DFT results

Compound & Space group & Theory & Remark & Result & experiment \\
\hline
InNbOF4 & C2 & r2SCAN+rVV10 & - & energy of formation -2.87 eV/atom & - \\
EuBa2S6 & C2, no. 5 & r2SCAN & the magnetic order is undecided & net moment 0.78 μB/atom & - \\
Zn2NH2F3 & P21/m, no. 11 & r2SCAN & - & electronic permittivity by r2SCAN 2.48 & - \\
NiZr6Te2 & P-62m, no. 189 & r2SCAN & - & share of sunlight that a flat surface absorbs 44 %; plasmonic quality −ε1/ε2 at 350 nm 0.02; reflectance at 350 nm 47 %; transmittance of daylight through a film 10 nm thick 23 %; contrast of the reflectance between polarisations at 350 nm 1 points; ratio of the second-greatest to the greatest of the three principal plasma energies 0.22 & - \\
Na3Li3Cr2F12 & Ia-3d & harmonic phonons (r2SCAN+U, with PBEsol+U's Born charges) & - & lowest optical phonon at Γ (negative if imaginary) by r2SCAN+U 70 cm⁻¹; highest phonon at Γ without the LO shift by r2SCAN+U 629 cm⁻¹; lowest phonon among the waves that double the cell (negative if imaginary) by r2SCAN+U 69 cm⁻¹; most imaginary phonon (negative, or 0 if there is none) by r2SCAN+U 0 cm⁻¹; top of the phonon spectrum by r2SCAN+U 650 cm⁻¹; mean phonon frequency by r2SCAN+U 307 cm⁻¹ & - \\
Sn2Mg2Na & P-3m1, no. 164 & r2SCAN & - & net moment 0.00 μB/atom & - \\
TlTh2La2Sb3 & P4/mmm, no. 123 & r2SCAN+rVV10 & - & energy of formation -1.06 eV/atom & - \\
RhBa2H4 & I4/mmm, no. 139 & r2SCAN+rVV10 & - & density 5.03 g/cm³; energy above competing phases 76 meV/atom; cohesive energy 3.36 eV/atom; states at Fermi level 0.30 per eV per atom & - \\
YAuO3 & Pnma & r2SCAN & - & calculated band gap 1.59 eV & - \\
SrS7O22 & P1, no. 1 & r2SCAN & - & electronic permittivity 2.32 & - \\
Al3Li & P63/mmc, no. 194 & r2SCAN & - & energy of formation -0.06 eV/atom & - \\
SnTl2Sb2Se6 & P-3, no. 147 & r2SCAN+rVV10 & - & calculated band gap 0.77 eV & - \\
CdHgNa7 & F222, no. 22 & r2SCAN & - & share of sunlight that a flat surface absorbs 15 %; plasmonic quality −ε1/ε2 at 555 nm 4.40; reflectance at 555 nm 85 %; transmittance of daylight through a film 10 nm thick 68 %; contrast of the reflectance between polarisations at 555 nm 15 points; ratio of the second-greatest to the greatest of the three principal plasma energies 0.61 & - \\
MgAl2As2S4 & P-3m1 & optB86b-vdW & - & density 3.00 g/cm³; energy above competing phases 47 meV/atom & - \\
ScAu4 & C2/c & r2SCAN & - & density 15.49 g/cm³; cohesive energy 4.04 eV/atom; states at Fermi level 0.374 per eV per atom & - \\
TiHfZn2N4 & I-4, no. 82 & r2SCAN & - & hole mass in the heaviest direction 1.70 mₑ; holes' distance to the next band at their edge 0.48 eV; electrons' least distance to the next band, among the states near their edge 0.83 eV; holes' least distance to the next band, among the states near their edge 0.17 eV; mean mass of the heavier carrier 1.34 mₑ; ratio of the heavier carrier's mean mass to the lighter one's 1.76 & - \\
cesium peroxide & Immm, no. 71 & r2SCAN with independent particles and HSE06's gap, at long wavelengths & - & long-wave birefringence by independent particles 0.074; long-wave refractive index by independent particles 1.73 & - \\
MgPd6CuB & F-43m & a learned potential, quasi-harmonic to first order, on a structure that the potential relaxed and DFT didn't & - & thermal expansion along c at 300 K by a learned potential 10.9 10⁻⁶/K & - \\
Ba4Li3Ge3As2 & Pmm2, no. 25 & r2SCAN & - & volume 27.7 Å³/atom & - \\
TlSnF3 & R3m & r2SCAN & - & calculated least direct gap 2.95 eV & - \\
CuSmO3 & R-3c, no. 167 & r2SCAN & 4f moments left out & net moment 0.00 μB/atom & - \\
Rb3In3Te4I4 & P222 & r2SCAN & - & net moment 0.00 μB/atom & - \\
Ga2CoY & Cmcm, no. 63 & PBEsol & - & phonon-limited resistivity at 300 K 51.4 μΩ cm & - \\
CuSrAsN & P4/nmm, no. 129 & r2SCAN & - & volume 17.1 Å³/atom & - \\
orthorhombic copper(II) sulfide & - & PBE & - & volume 17.2 Å³/atom & volume = 16.71 Å³/atom (8 K, diffraction) \\
AlY2Si3 & Imm2, no. 44 & r2SCAN & - & energy of formation -0.59 eV/atom & - \\
Ga2InSe3 & P1, no. 1 & r2SCAN+rVV10 & - & volume 26.1 Å³/atom & - \\
AuNa2KTe & I4mm, no. 107 & the learned potential PET-MAD, at its own relaxed structure and not DFT's & - & volume, as a learned potential alone relaxes it 31.08 Å³ per atom; formation energy, as a learned potential alone relaxes it -0.713 eV per atom; energy above rivals, as a learned potential alone relaxes it 167 meV per atom & - \\
SrHCl & P4/nmm & HSE06 & - & energy of formation -1.69 eV/atom & - \\
DyBaS2 & Fd-3m, no. 227 & PBEsol & - & shear modulus 42 GPa; Young's modulus 106 GPa & - \\
AlInMg3Li & P4mm, no. 99 & PBEsol & - & resistivity at 300 K of a square wire 8 nm wide 14.9 μΩ cm & - \\
CuTeSCl & P21/c & r2SCAN+rVV10 & - & density-of-states mass of the electrons 2.11 mₑ; electron mass in the lightest direction 0.80 mₑ; electron mass in the heaviest direction 3.07 mₑ; electrons' distance to the next band at their edge 0.02 eV; density-of-states mass of the holes 6.66 mₑ; hole mass in the lightest direction 2.26 mₑ & - \\